First-principles data

Task: estimate the GGA-PBEsol result for Al2 B1 Ga2 P5 (R3m) (R3m configuration, 43% heteroatomic pairs).
Answer: volume 19 Å3/atom

Q: What does LDA give for Fe2 Ge1 Ti1 (Fm-3m) (at the lattice parameters of HfFe2Ge)?
A: The maximum local spin moment is 0.000 Bohr magnetons.

Q: What does GGA-PBEsol give for As2SeSBr2 (Pm) (remark: doubtful: it includes the strain energy of another functional's geometry)?
A: The formation energy is -0.4 eV/atom.

Task: estimate the r2SCAN-L result for Ba1 Mn1 O6 Os1 (P312) (biaxially strained by -3% in the (0001) plane).
Answer: maximum local spin moment 2.681 Bohr magnetons

Q: What does HSE give for Ga3Al2As2Sb3 (I-4m2)?
A: The calculated lowest direct bandgap is 0.958 eV.

Q: What does r2SCAN+rVV10 give for Ta1 Te2 (R3m) (under 6 GPa)?
A: The volume is 24 Å3/atom.
In experiments on Ta1 Te2 (C2/m) at ambient pressure, the volume is 26.32 Å³/atom (diffraction).

Task: estimate the PET-MAD-S 1.6 (machine-learned potential) result for Ba2 Bi1 O6 Sc1 (P4/mmm) (P4/mmm configuration, 67% heteroatomic pairs).
Answer: energy relative to the Fm-3m ordering 34.86 meV per atom

Q: What does GGA-PBEsol give for FeCuGa2 (P4/mmm) (+1.2% uniaxial strain along [001])?
A: The DOS near EF (about ±0.2 eV) is 0.563 states/eV per atom, the mean Fermi speed is 4.037 10⁵ m/s, the spin polarisation of the electronic states near the Fermi level is -38.69 %, the maximum local spin moment is 1.612 Bohr magnetons, the MAE (positive for easy axis) is 0.059 meV per atom and the volumetric magnetocrystalline anisotropy Kmc (positive for easy axis, negative for easy plane) is 0.752 MJ/m³.

Q: What does rev-vdW-DF2 give for a 2D sheet of Mo2 S6 W1 (biaxial in-plane strain ε = +1.5%)?
A: The harmonic average of the effective mass of holes over crystal directions is 2.563 m₀.

Q: What does SG4 give for Ba1 Ni2 Rh3 (P6/mmm)?
A: The volume is 16 Å3/atom.

Task: estimate the optB88-vdW result for Ir2 P2 Sr1 (I4/mmm).
Answer: DOS near EF (about ±0.2 eV) 0.397 states/eV per atom

Task: estimate the r²SCAN result for Co1 In8 La2 (P4/mmm).
Answer: DOS near EF (about ±0.4 eV) 0.448 states/eV per atom

Task: estimate the MACE-MPA-0 (machine-learned potential) result for ordered Zr1.5Ti1.5Pb (P-6m2).
Answer: formation energy -0.1 eV/atom

Task: estimate the GGA-PBEsol result for Mn3Si (Pm-3n).
Answer: bulk modulus B0 271 GPa

Task: estimate the GGA-PBEsol result for Al1 O6 Sc1 Y2 (C2/m).
Answer: volume 11 Å3/atom

Task: estimate the GGA-PBEsol result for Rb2CuVCl6 (P-3m1).
Answer: formation energy -1.5 eV/atom